Computed values

At the DFT (LDA) level, α-KrF2 (at a pressure of 2 GPa) (remark: doubtful) shows a directional harmonic mean hole mass ⟨1/mh*⟩⁻¹ of 1.739 m0.

At the MN15-L level, FeCuCaGe2 (I-4m2) (remark: not the ground state) shows a magnetic moment of 0.62 μ_B/atom.

According to MACE-MPA-0 (machine-learned potential), CoNiGa2 (P4mm) has an incompressibility of 164 GPa.

According to DFT (PBEsol), MnCu2AgSe4 (P1) has a formation enthalpy of -0.15 eV atom⁻¹.

According to DFT (PBEsol), Y2Ni3MnGe4 (P-4m2) has a magnetic moment of 0.24 μ_B/atom.

Experimentally, VLaO4 (P21/c) has an optical gap of 3.4 eV (roughly, from a Tauc plot that assumes an indirect gap, at room temperature, by diffuse reflectance, on a polycrystal). According to TPSS, tetragonal VLaO4 (I4_1/amd) has a theoretical VBM–CBM gap of 3.18 eV.

At the DFT (r2SCAN) level, Al4Rh3Pt (Im-3m) shows a ρ of 9.396 g/cm3, an average nearest-neighbor distance ⟨dNN⟩ of 2.599 Å, a cell parameter a of 6.002 Å and a mean Rh-site bond distance (CN = 8) of 2.599 Å.

According to DFT (PBEsol), SrNiCuSi (P63mc) (+1.6% uniaxial strain along [11-20], other dimensions held) has an electronic density of states near the Fermi level (within about 0.2 eV) of 0.457 states/eV per atom, a ΔE vs. the undeformed cell of 2.483 meV per atom and a uniaxial normal stress (compression negative) of 2.769 GPa.

At the hybrid DFT (HSE06) level, Ta3Mo5 (Imm2) (at 4 GPa) shows a mean atomic volume of 16.0 Å³/atom.

According to DFT (PBEsol), LaCdSrBaTe4 (Imma) (Imma ordering, 50% unlike pairs) has an energy per atom referenced to the P2/m atomic arrangement of 1.491 meV per atom.

At the SG4 level, Nb3Ru (Pm-3n) (+1% uniaxial strain along [111]) shows a theoretical VBM–CBM gap of 0.00 eV.

In the lab, ZnS (zinc blende, F-43m) shows a band gap of 3.68 eV (direct, bulk). According to hybrid DFT (HSE06), 9R-ZnS (R3m) has a theoretical VBM–CBM gap of 3.32 eV.

At the BEEF-vdW level, Co2GaGe (Fm-3m) shows a Debye temperature from elastic wave velocities of 343.2 K.

At the DFT (LDA) level, a two-dimensional structure of HfSn2S6 shows a theoretical VBM–CBM gap of 0.91 eV.

At the BEEF-vdW level, MnPSe4 (C2/m) shows an electronic density of states near the Fermi level (within about 0.2 eV) of 0.232 states/eV per atom, a spin polarization ratio near the Fermi energy of -13.78 % and a maximum site-projected spin moment of 2.620 μB.

At the DFT (PBEsol) level, Ga3InFe2Se8 (C2) (alternating spin-up and spin-down (001) planes) shows a maximum site-projected spin moment of 3.032 μB and an energy difference E − E(FM start) of 4.27 meV per Fe atom.

At the DFT (PBEsol) level, YBa5C6 (C2/m) (uniaxial strain ∥ [010]: +1.5%, transverse dimensions constant) shows an electronic density of states near the Fermi level (within about 0.4 eV) of 1.141 states/eV per atom, a ΔE vs. the undeformed cell of 0.770 meV per atom and a uniaxial normal stress (compression negative) of 0.955 GPa.

In experiments on MnSi (P213), the saturation moment per atom is 0.2 μB (below Curie temperature). At the AM05 level, B20 MnSi (P213) shows a magnetic moment of 0.45 μ_B/atom.

According to DFT (LDA), CuNiBa6 (P-31c) has an electronic density of states near the Fermi level (within about 0.4 eV) of 0.952 states/eV per atom.

As measured, CH6N3O4Re (P-1) has a = 4.966, b = 7.719, c = 8.442 Å (single crystal, 100 K, single-crystal diffraction, on the paper's own axes). At the r2SCAN+D3(BJ) level, CH6N3O4Re (P-1) (at a pressure of 2 GPa) shows a cell parameter a of 4.686 Å, a lattice constant b of 7.479 Å, a c-axis length of 8.323 Å, a ρ of 3.749 g/cm3, an average nearest-neighbor distance ⟨dNN⟩ of 1.274 Å and a maximum first-shell bond length around oxygen of 2.114 Å.

According to evGW0@r2SCAN, SO2 (Aea2) (uniaxial strain ∥ [010]: -2%) has a theoretical minimum direct energy gap of 8.155 eV.

At the vdW-DF level, Mg5Hg2Se3Te4 (R3m) shows a directional harmonic mean hole mass ⟨1/mh*⟩⁻¹ of 0.273 m0.

According to r2SCAN+SOC, AgGe2As3 (Imm2) has a mean atomic volume of 23.9 Å³/atom.

At the DFT (r2SCAN) level, CeNF (R-3m) shows a formation enthalpy of -2.83 eV atom⁻¹.